First-principles data

## MgC2 in C2/m
HSE06 hybrid DFT results
average volume per atom: 12.1 Å³ per atom

## Cr2N in I41/amd
r²SCAN+rVV10 results
average volume per atom: 9.3 Å³ per atom
experiment: Cr2N (P-31m): volume = 9.97 Å³/atom (diffraction)

## C5H5Cl3Zr in P21/m, external pressure of 1.5 GPa
r²SCAN+D3(BJ) results
average volume per atom: 13.4 Å³ per atom

## BiSnIn2Au in P3m1, biaxially strained by +3% in the (0001) plane
DFT (PBEsol) results
average volume per atom: 27.3 Å³ per atom